| Compound | Space group | Case | Theory | Remark | Result | measured |
|---|---|---|---|---|---|---|
| tetragonal VRu4Ga3 | I4/mmm | - | r²SCAN | - | net spin moment 0.00 μ_B/atom | - |
| tetragonal ZrGe2O6 | P42/mnm | - | r²SCAN | - | ε_elec from r2SCAN 4.34 | - |
| rhombohedral Li7NbO6 | R3 | - | r²SCAN | - | formation energy per atom -2.32 eV per atom | - |
| cubic cobalt sulfarsenide | P213 | - | a model fitted to full electron-phonon transport (PBEsol, on bands fitted to HSE06's, with spin-orbit coupling) | - | optimised power factor S²σ for hole doping (directional mean, model calibrated on full matrix elements) 61 μW/(cm K²); highest direction-averaged electron power factor (PF), modelled by a fit to full matrix elements 27 μW/(cm K²) | - |
| tetragonal Tb2InGe2 | P4/mbm | - | r²SCAN | 4f moments left out | net spin moment 0.00 μ_B/atom | - |
| orthorhombic SrSnO2 | Pmmn | - | evGW0 from r2SCAN | - | evGW0 direct band gap 2.63 eV | - |
| tetragonal CdGa2SnAs4 | I-42m | - | r2SCAN+rVV10 | - | mass per unit volume 5.54 g/cm^3; E_hull (compound itself excluded from the hull) 24 meV/atom; energy of cohesion 3.17 eV per atom | - |
| monoclinic Ta4Ga2C | C2/m | - | r²SCAN | - | net spin moment 0.00 μ_B/atom | - |
| orthorhombic Sc4Bi3Se | Cmmm | - | r2SCAN, with independent particles | - | extinction coefficient k of the film at 248 nm 2.03; film refractive index at 248 nm 1.99 | - |
| orthorhombic RbLuZnSe3 | Cmcm | - | r2SCAN+rVV10 | - | formation energy per atom -1.59 eV per atom | - |
| hexagonal Rb3Se2S | P-62m | - | HSE06 | - | theoretical min. direct gap 2.19 eV | - |
| pyrochlore Y2Mn2O7 | - | (1 1 0) surface | r2SCAN+U | may be polar | specific surface energy 1.59 J/m^2 | - |
| monoclinic LaPtCuSn2 | P21/m | - | r²SCAN | - | volume 22.1 A^3/atom | - |
| triclinic FeSi4P4 | P1 | - | HSE06 with spin-orbit coupling, on the junction's k-mesh | - | theoretical energy gap E_g of the crystal forming the junction (spin-orbit interaction included) 1.75 eV | - |
| tetragonal yttrium oxytelluride | I4/mmm | - | r²SCAN | - | volume 19.2 A^3/atom | - |
| BaTa4O6 | P4/mmm | - | r²SCAN | - | shear modulus 136 GPa; Young's modulus of elasticity 338 GPa | - |
| monoclinic Na4Cu3GaO8 | C2/m | - | r2SCAN+U | - | net spin moment 0.00 μ_B/atom | - |
| rhombohedral BiSbTe2S | R3m | - | Boltzmann equation in r2SCAN+rVV10 | - | off-diagonal share of the lattice thermal conductivity at room temperature from r2SCAN Boltzmann transport 10.74 %; ratio of maximum to minimum directional lattice thermal conductivity at room temperature from the Boltzmann transport equation with the r2SCAN functional 3.73; minimum over directions of the lattice thermal conductivity (LTC) at room temperature using r²SCAN with a dispersion correction 0.522 W m⁻¹ K⁻¹; mode-averaged phonon linewidth normalized by frequency at room temperature in r2SCAN with van der Waals corrections 4.2 %; BTE-calculated mean phonon thermal conductivity κ_ph at room temperature using the r²SCAN functional 1.47 W m⁻¹ K⁻¹ | - |
| triclinic Li2MnV(PO4)2F2 | P-1 | - | r2SCAN+U | - | volume 10.9 A^3/atom | - |
| Ruddlesden-Popper Ba2ZrO4 | I4/mmm | - | r2SCANh | - | volume 16.8 A^3/atom | volume = 17.16 Å³/atom (diffraction) |
| LiLa2NbO6 | P21/c | - | HSE06 | - | theoretical band gap 5.09 eV | - |
| Cu2Al2Te3S | C2 | - | r²SCAN | - | r2SCAN phonon thermal conductivity in the a direction at room temperature from Boltzmann transport theory 7.43 W m⁻¹ K⁻¹; b-axis lattice thermal conductivity at room temperature from the Boltzmann transport equation with r2SCAN 6.26 W m⁻¹ K⁻¹; lattice thermal conductivity along the c axis at room temperature (BTE, r2SCAN) 6.87 W m⁻¹ K⁻¹; thermal-conductivity-weighted median phonon mean free path at room temperature from r2SCAN BTE calculations 162.0 nm; r2SCAN-BTE orientationally averaged lattice thermal conductivity at room temperature in the isotopically pure limit 7.02 W m⁻¹ K⁻¹; τ_4ph⁻¹/τ_tot⁻¹ for heat-carrying modes (r2SCAN-BTE, T = 300 K) 12.3 % | - |
| monoclinic Sb4O5Cl2 | P21/c | - | rev-vdW-DF2 | - | volume 19.9 A^3/atom | volume = 19.51 Å³/atom (293 K, diffraction) |
| hexagonal NbCrGe | P-62m | - | r2SCAN+rVV10 | - | volume 15.4 A^3/atom | - |